AuK5O2Te (P4/mmm, No. 123) by PBEsol+D3(BJ) → formation energy per atom -1.12 eV/atom
Pb3SnS4 (Pmn21), neutral S vacancy (site 1 of 3), 32-atom cell by vdW-DF-cx → calculated occupied-unoccupied gap 0.150 eV
ThRuSi3 (I4mm), Ge substituting for Si (4-fold site), 1 in 15 by r²SCAN+D3(BJ)-ATM → electronic DOS in a window of about ±0.4 eV centered on the Fermi energy 0.343 states/eV per atom
Li5NaO6 (R32, No. 155) by hybrid DFT (HSE06) → formation energy per atom -1.32 eV/atom
CoHf3 (Cmcm, No. 63) by HSE12 → electronic DOS in a window of about ±0.4 eV centered on the Fermi energy 0.766 states/eV per atom
Fe8Ir (I4/mmm, No. 139), (100) facet, 8.5 Å thick by PBEsol+DMFT → largest long-lived d-shell local moment in the paramagnetic state 2.752 μB, max. instantaneous d moment 2.914 μB
Ba2Cl2PTl (P-6m2, No. 187) by PBE0@PBE → calculated bandgap energy 2.01 eV
AlMg2Pt4Si3 (P-4m2, No. 115), neutral Pt on the Si site (8-fold site), supercell size: 40 atoms, reference: pure elements by PET-OMat-S (machine-learned potential) → formation energy -1.01 eV
Ga8Mg2Pd (Cmmm, No. 65), substitutional In on the Ga site (site 1 of 3), site fraction 1/24 by DFT-PBEsol → cell parameter a 5.972 Å, unit-cell parameter b 5.957 Å, cell length c 11.06 Å, ⟨dNN⟩ (dopant site, 12-fold coordination) 3.071 Å, volumetric strain based on volume per atom 1.745 %
6H-BaFeO3 (P6_3/mmc, No. 194), substitutional Ru on the Fe site (site 2 of 2), site fraction 1/6 by hybrid DFT (HSE06) → electronic DOS in a window of about ±0.4 eV centered on the Fermi energy 0.135 states/eV per atom, spin polarisation of the electronic states near the Fermi level 74.19 %, net μ_spin per cell 24 μB, maximum site-projected spin moment 4.111 μB
alpha-cristobalite germanium dioxide, substitutional In on the Ge site, site fraction 1/8 by hybrid DFT (HSE06) (remark: doubtful) → calculated largest energy gap near the Fermi level 2.359 eV; vs expt.: undoped GeO2 (rutile, P42/mnm): band gap = 4.68 eV (10 K, optical absorption)
CGeV2 (R3m, No. 160), (11-20) facet, 8.8 Å thick by HSE12s → calculated bandgap energy 0.00 eV; vs expt.: bulk CGeV2 (MAX phase, P63/mmc): band gap = 0 eV (a metal, no gap)
C15 Co2Nb, substitutional Zr on the Co site, Zr doping level: 25% by DFT (r2SCAN) → electronic DOS in a window of about ±0.4 eV centered on the Fermi energy 1.159 states/eV per atom
Ag3Pd (Pmmn, No. 59) by hybrid DFT (HSE06) → electronic DOS in a window of about ±0.2 eV centered on the Fermi energy 0.203 states/eV per atom
SnSeS, sheet by HSE06@PBE → electron affinity χ 5.08 eV
SSe3Sn2 (Cm, No. 8) by rVV10 → mean atomic volume 26.2 Å³ per atom
CrBO4 (I-4) by DFT (r2SCAN) → electron effective mass 4.61 m₀
BaMnSe3Zn (Cmcm, No. 63), substitutional Sb on the Se site (6-fold site), site fraction 1/18 by DFT (r2SCAN) (remark: not the ground state) → cell parameter a 4.111 Å, unit-cell parameter b 14.15 Å, cell length c 10.46 Å, mean distance between the dopant and the closest atom 2.576 Å, volumetric strain based on volume per atom 0.919 %
Ba3Fe2O9Sn (P-3m1, No. 164) by DFT (r2SCAN) → magnetic moment 0.53 μB/atom
LaO4Pd2 (I4_1/a, No. 88), neutral La-site vacancy, supercell size: 28 atoms, reference: pure elements by DFT (r2SCAN) → formation energy 12.54 eV
Ag3Cu9Ti4 (Pm-3m, No. 221) by DFT-PBEsol (remark: doubtful: the cell and its end members may not have kept one structure) → mixing enthalpy with respect to Fm-3m TiCu3 and Fm-3m TiAg3 10.13 meV/atom
Ti2NbPt3 (Imma), (001) surface, 17.7 Å film by DFT-PBEsol → surface energy per unit area 2.60 J/m²
Pt4S2Se3Te3, Sb substituting for Te (site 1 of 3) in a sheet, 1 in 6 by rev-vdW-DF2 → substitution energy -0.01 eV
yttrium indium oxide (Pnma, No. 62), (100) facet, 8.7 Å thick by vdW-DF-cx → IP 5.89 eV